Q: What does PBE give for wurtzite CuI [P6_3mc]?
A: The mean atomic volume is 28.0 Å³ per atom.
In the lab, it shows a volume of 28.51 Å³/atom (diffraction).

Task: estimate the PET-OMAD-S (machine-learned potential) result for WO3 [P4/nmm].
Answer: bulk modulus B 173 GPa
Experiment gives WO3 (P21/c) a bulk modulus of 27 GPa.

Task: estimate the LAK result for NaKBr3 [R-3c].
Answer: D(E) averaged from about 0.2 eV below to about 0.2 eV above EF 1.234 states/eV per atom

Q: What does LDA give for InPt2YP [P4/nmm] (remark: doubtful: it includes the strain energy of another functional's geometry)?
A: The E_f is -0.78 eV per atom.

Task: estimate the HSE06@PBE result for SiO2 [P6222].
Answer: calculated lowest direct bandgap 7.729 eV
In the lab, SiO2 (P42/mnm) shows an optical gap of 8.75 eV (single crystal, 290 K, optical absorption threshold).

Task: estimate the LDA result for GeSi4C5 [I-4m2] (uniaxially strained by +2.4% along [110]).
Answer: mean atomic volume 10.5 Å³ per atom

Task: estimate the LDA result for NbTaSe5 [I4mm].
Answer: mean atomic volume 38.3 Å³ per atom

Q: What does MACE-MPA-0 (machine-learned potential) give for MgSb2O6 [P42/mnm]?
A: The E_f is -1.93 eV per atom.
Experimentally, it has a formation enthalpy of -1743 kJ/mol, or -2.007 eV/atom (bystromite (tetragonal), powder, 298.15 K, high-temperature oxide melt solution calorimetry).